Computed values

When the (110) face of tetragonal Al2GeS [I-42d, tetragonal] (7.9 Å thick film) is calculated with PET-OMat-S (machine-learned potential), the surface energy is 0.6 J/m2.
We ran OFR2 on Mo substituting for Au (Mo_{Au}) in tetragonal Nb3Au2 [I4/mmm, tetragonal] (1/10 substitution) and found that its density of states within about 0.4 eV of the Fermi level is 0.749 states/eV per atom.
When Pb substituting for Ga (next to 4 Ga and 8 Ni) in Ni5Ga3 [Cmmm] (1 in 12) is calculated with BEEF-vdW, the density of states within about 0.4 eV of the Fermi level is 0.493 states/eV per atom.
We ran r²SCAN+rVV10 on Co substituting for Ni (Co_{Ni}) (9-fold site) in monoclinic Hf2TiPt2Ni2As4 [Pm, monoclinic] (1/6 substitution) and found that its density of states within about 0.4 eV of the Fermi level is 0.328 states/eV per atom.
We ran DFT-LDA on a neutral Y vacancy (V_{Y}) in rhombohedral Y2Sc2GaN5 [R-3m, rhombohedral] (30-atom supercell) (remark: doubtful: the moment doesn't fit the electron count, so bands are partly filled on this k-mesh) and found that its net spin moment of the cell is 1.76 μB and its largest spin moment on one atom is 0.326 μB.
We ran HSE06 hybrid DFT on a neutral O vacancy (V_{O}) (site 1 of 3) in monoclinic La2WO6 [P21/c, monoclinic] (36-atom supercell) and found that its calculated widest gap near the Fermi level is 2.828 eV, its calculated gap between filled and empty levels is 1.748 eV, its net spin moment of the cell is 2 μB and its largest spin moment on one atom is 0.519 μB.
When a two-dimensional (2D) nanosheet of tetragonal Cu2STe [P4mm, tetragonal] (2 ML) is calculated with r²SCAN+D3(BJ), the mean distance to the nearest neighbour is 2.359 Å, the height between the outermost atoms is 8.996 Å and the mean spacing of the layers is 5.764 Å.
When a two-dimensional (2D) nanosheet of monoclinic Hf2S3Se [Pm, monoclinic] (1L) is calculated with GLLB-SC, the electron effective mass is 0.44 m_e.
When Pb substituting for Al (Pb_{Al}) (site 2 of 3) in monoclinic GaAlP2 [C2, monoclinic] (1/9 substitution) is calculated with r2SCAN meta-GGA, the lattice constant a is 5.501 Å, the lattice constant b is 16.53 Å, the lattice constant c is 5.512 Å, the mean distance from the doped site to its 4 nearest neighbours is 2.655 Å and the change in volume per atom is 2.308 %.
When the (100) face of tetragonal YPt5Al2 [I4/mmm, tetragonal] (10.2 Å thick film) is calculated with HSE06 hybrid DFT, the calculated band gap is 0.0 eV.
We ran DFT (PBEsol) on a neutral Cd-on-S antisite (Cd_{S}) in tetragonal MgCdS2 [P-4m2, tetragonal] (32-atom supercell, elemental reference states) and found that its formation energy is 5.1 eV.
When a (100)-oriented film of K2NaScF6 (slab thickness of about 12 Å) is calculated with HSE06 hybrid DFT, the electron affinity is 1.3 eV.
When a neutral N vacancy in Sc3AlN2 [P63/mmc] (48-atom cell) is calculated with DFT (PBEsol), the density of states within about 0.4 eV of the Fermi level is 0.430 states/eV per atom.
When triclinic Cu4In4TeSe3S4 [P1, triclinic] is calculated with DFT (PBEsol), the density is 5.462 g/cm³, the mean distance to the nearest neighbour is 2.369 Å, the lattice constant a is 6.937 Å, the lattice constant b is 6.944 Å, the lattice constant c is 8.055 Å and the mean distance from Se to its 4 nearest neighbours is 2.502 Å.
When Y substituting for Sr (Y_{Sr}) (site 1 of 2) in rhombohedral Sr3SbO6 [R-3, rhombohedral] (1/12 substitution) is calculated with MACE-MPA-0 (machine-learned potential), the substitution energy is -4.4 eV.
When tetragonal Ba8Mg [I4/mmm, tetragonal] is calculated with PET-MAD-S 1.6 (machine-learned potential), the volume is 58 Å³/atom.
When the (010) face of orthorhombic FePt3Ni4 [Immm, orthorhombic] (9.4 Å thick film) is calculated with HSE06 hybrid DFT, the work function is 4.5 eV.
We ran HSE06 hybrid DFT on Bi substituting for Ta (Bi_{Ta}) in M-yttrium tantalate [C2/c, monoclinic] (1/4 substitution) and found that its calculated widest gap near the Fermi level is 3.822 eV and its calculated gap between filled and empty levels is 3.822 eV. As measured, undoped YTaO4 (C2/c) has a band gap of 5.0 eV (transmittance).
When Ge substituting for Al (Ge_{Al}) in hexagonal Nb4AlC2P [P-6m2, hexagonal] (1/4 substitution) is calculated with r2SCAN meta-GGA, the lattice constant a is 3.228 Å, the lattice constant c is 12.54 Å, the mean distance from the doped site to its 12 nearest neighbours is 3.031 Å and the change in volume per atom is -0.270 %.
When CaPd4In2 [P42/mnm] is calculated with DFT (PBEsol), the volume is 19 Å³/atom.
We ran DFT (PBEsol) on Ge substituting for Sb (Ge_{Sb}) (site 1 of 3) in monoclinic BiSb3S6 [P21/m, monoclinic] (1/12 substitution) and found that its calculated widest gap near the Fermi level is 0.544 eV and its calculated gap between filled and empty levels is 0.000 eV.
We ran HSE03 on tetragonal KNa2VO4 [I-42m, tetragonal] and found that its calculated smallest direct gap is 5.373 eV.
When the (110) surface of In2AsBi [I-42d] (6.9 Å film) is calculated with r2SCAN meta-GGA, the surface energy is 0.5 J/m2.
When the (110) face of monoclinic Fe2CoPt3 [P2/m, monoclinic] (9.2 Å thick film) is calculated with HSE06 hybrid DFT, the work function is 4.6 eV.